Calculated properties

TiTaC (Imma); r²SCAN; cell volume per atom 13.4 Å³ per atom
CaHBr (001) (P4/nmm) deposited on CaMg<sub>2</sub>Sb<sub>2</sub> (0001) (P-3m1); r2SCAN+rVV10 with HSE06 band edges; valence band step from CaMg<sub>2</sub>Sb<sub>2</sub> to CaHBr -4.08 eV; conduction band step from CaMg<sub>2</sub>Sb<sub>2</sub> to CaHBr -0.105 eV
ZrWNi<sub>6</sub> (P-6m2), partner: Zn(0001); r2SCAN+rVV10; work of adhesion to Zn(0001) (r2SCAN+rVV10) 3.12 J m-2
film of Cu (100) (Fm-3m) on Co (100) (Fm-3m), coincidence cell 2; r2SCAN+rVV10; work of separation W<sub>sep</sub> 4.41 J m-2; shortest film–substrate distance 2.53 Å; contact potential across the interface 0.157 eV
film of Nb<sub>2</sub>AlC (0001) (P6<sub>3</sub>/mmc) on GaN (10-10) (P6<sub>3</sub>mc); r2SCAN+rVV10; shortest film–substrate distance 2.09 Å; dipole-induced potential shift at the interface 0.416 eV
Ga contact on Si (110); r²SCAN; interfacial energy 0.810 J m-2
film of Ti<sub>3</sub>AlN (110) (Pm-3m) on AlF<sub>3</sub> (11-20) (R-3c); r2SCAN+rVV10 (remark: this method failed a lab check: work of separation); work of separation W<sub>sep</sub> 1.42 J m-2
film of Cu (111) (Fm-3m) on MgF<sub>2</sub> (110) (P4<sub>2</sub>/mnm); r2SCAN+rVV10 (remark: this method failed a lab check: work of separation); work of separation W<sub>sep</sub> 0.558 J m-2
film of LiBr (110) (Fm-3m) on Bi<sub>2</sub>O<sub>2</sub>Se (103) (I4/mmm), coincidence cell 2; r2SCAN+rVV10; work of separation W<sub>sep</sub> 0.594 J m-2; shortest film–substrate distance 1.89 Å; dipole-induced potential shift at the interface 0.822 eV
film of Ag (111) (Fm-3m) on GdGaO<sub>3</sub> (100) (Pnma); r2SCAN+rVV10 (remark: this method failed a lab check: work of separation); work of separation W<sub>sep</sub> 0.967 J m-2
BiVO<sub>4</sub> (010) (C2/c) deposited on Y<sub>2</sub>Ti<sub>2</sub>O<sub>7</sub> (100) (Fd-3m); r2SCAN+rVV10 with HSE06 band edges; valence band step from Y<sub>2</sub>Ti<sub>2</sub>O<sub>7</sub> to BiVO<sub>4</sub> 1.44 eV; conduction band step from Y<sub>2</sub>Ti<sub>2</sub>O<sub>7</sub> to BiVO<sub>4</sub> 0.0809 eV
Fm-3m NaF(100) on R-3m NaLuS2(0001); r2SCAN+rVV10; work of separation W<sub>sep</sub> 0.412 J m-2; shortest film–substrate distance 2.15 Å; dipole-induced potential shift at the interface 0.839 eV
PtSi contact on GaAs (110); r²SCAN; interfacial energy 0.818 J m-2
film of MoSe<sub>2</sub> (0001) (P6<sub>3</sub>/mmc) on ZnSe (110) (F-43m); r2SCAN+rVV10; work of separation W<sub>sep</sub> 0.245 J m-2; shortest film–substrate distance 3.53 Å; dipole-induced potential shift at the interface -0.0165 eV
Fm-3m Rh2P(110) on P63mc AlN(11-20); r2SCAN+rVV10 with HSE06 band edges (remark: this method failed a lab check: a barrier's change between two metals on one substrate); n-SBH 3.18 eV; p-SBH 2.46 eV
film of CaTiO<sub>3</sub> (010) (Pnma) on In<sub>2</sub>S<sub>3</sub> (001) (I4<sub>1</sub>/amd); r2SCAN+rVV10; work of separation W<sub>sep</sub> 1.11 J m-2; shortest film–substrate distance 2.20 Å; dipole-induced potential shift at the interface -2.47 eV
B2 NiAl (Pm-3m); r²SCAN; cell volume per atom 11.7 Å³ per atom [measured: volume 11.96 Å³/atom (diffraction)]
BaSn<sub>x</sub>Ge<sub>1−x</sub>O<sub>3</sub> (x = 0.75)/SrZrO<sub>3</sub> interface, (001) orientation, at the in-plane lattice constant of SrZrO<sub>3</sub>; a dielectric-dependent hybrid+SOC (remark: this method failed a lab check: barrier for electrons); conduction band step from BaSn<sub>0.75</sub>Ge<sub>0.25</sub>O<sub>3</sub> to SrZrO<sub>3</sub> 3.33 eV
Ti (0001) (P6<sub>3</sub>/mmc)/MgTiO<sub>3</sub> (0001) (R-3) stack; r2SCAN+rVV10 with HSE06 band edges (remark: this method failed a lab check: a barrier's change between two metals on one substrate); n-SBH 0.555 eV; p-SBH 4.71 eV
Y2O2(O2) (P-3m1); r²SCAN; magnetic moment per atom 0.00 Bohr magnetons per atom
film of Ti<sub>5</sub>Si<sub>4</sub> (100) (P4<sub>1</sub>2<sub>1</sub>2) on MgF<sub>2</sub> (110) (P4<sub>2</sub>/mnm); r2SCAN+rVV10; shortest film–substrate distance 2.06 Å; dipole-induced potential shift at the interface 0.356 eV
I41/amd Mo2N(001) on C2/m Ga2O3(100); r2SCAN+rVV10 (remark: this method failed a lab check: work of separation); work of separation W<sub>sep</sub> 2.24 J m-2
Pmmn Cu3Al(100) on R-3m B(10-11), fit 2; r2SCAN+rVV10 with HSE06 band edges (remark: this method failed a lab check: a barrier's change between two metals on one substrate); n-SBH 1.36 eV; p-SBH 0.697 eV
film of NaF (100) (Fm-3m) on RbPrSe<sub>2</sub> (0001) (R-3m), coincidence cell 3; r2SCAN+rVV10; work of separation W<sub>sep</sub> 0.158 J m-2; shortest film–substrate distance 2.82 Å; dipole-induced potential shift at the interface 0.296 eV